Simulation summary

At the r2SCAN+rVV10 level, Co2B2O3Se3 (space group P-3c1) shows a ΔE_f of -1.14 eV per atom.
According to r2SCAN, Ni1 Si9 (space group P-3m1, #164) has a ΔE_f of -0.03 eV per atom.
According to r2SCAN, Al1 O5 Sb1 Sr2 (space group Pbcm, #57) has a crystal density of 5.31 g/cc, a formation energy ΔE_cp relative to the most competing phases of 112 meV atom⁻¹ and an E_coh of 5.33 eV per atom.
According to r2SCAN+rVV10, Al2 Mo1 Se4 (space group P1, #1) has a ΔE_f of -0.81 eV per atom.
At the r2SCAN+rVV10 level, In2 Sb4 Sn1 Zn1 (space group P4/mmm, #123) shows a ΔE_f of 0.06 eV per atom.
At the r2SCAN+U level, ScV3O6 (space group P1) shows a maximum local magnetic moment of 1.52 μ_B and a μ_0M of 0.00 T.
At the r2SCAN level, In2 O6 Ru1 Sr1 (space group P2_1, #4) shows a crystal density of 6.90 g/cc, a formation energy ΔE_cp relative to the most competing phases of 120 meV atom⁻¹ and an E_coh of 4.82 eV per atom.
At the r2SCAN level, In1 Mg3 Sr1 (space group Pnma, #62) shows an average volume per atom of 28.7 Å³/atom.
At the r2SCAN+rVV10 level, the (11-20) surface of Cu3ZnTe4 (space group P3m1) shows a work function φ of 5.16 eV.
According to PBEsol, Cu1 Fe1 Ge2 Lu1 (space group I-4m2, #119) has a maximum local magnetic moment of 1.73 μ_B, a μ_0M of 0.00 T, a modulus of the electron spin polarization P(E_F) of 0.00 % and an energetic preference for ferromagnetism over the lowest-lying alternative ordering of -40 meV per magnetic atom.
According to r2SCAN, Os1 Si1 V1 (space group Pnma, #62) has a G of 116.2 GPa and a Young's modulus of elasticity of 296 GPa.
When CaMnO3 (Pnma) is measured, the optical gap is 1.55 eV (at room temperature, from the onset of optical conductivity). According to r2SCAN, orthorhombic perovskite calcium manganese oxide has a calculated VBM–CBM gap of 1.38 eV.
At the r2SCAN+rVV10 level, SbAsS3 (space group Pnma) shows a ΔE_f of -0.21 eV per atom.
According to HSE06, Be7 S4 Se10 Zn7 (space group Fdd2, #43) has a calculated minimum direct band gap of 3.62 eV.
At the HSE06 level, Ba3P2F4 (space group P2/c) shows a calculated minimum direct band gap of 1.24 eV and a calculated band gap with SOC of 1.24 eV.
According to r2SCAN+rVV10, Ca1 Cr1 Sb1 (space group P4/nmm, #129) has a maximum local magnetic moment of 3.83 μ_B, a μ_0M of 0.00 T and an energetic preference for ferromagnetism over the lowest-lying alternative ordering of -426 meV per magnetic atom.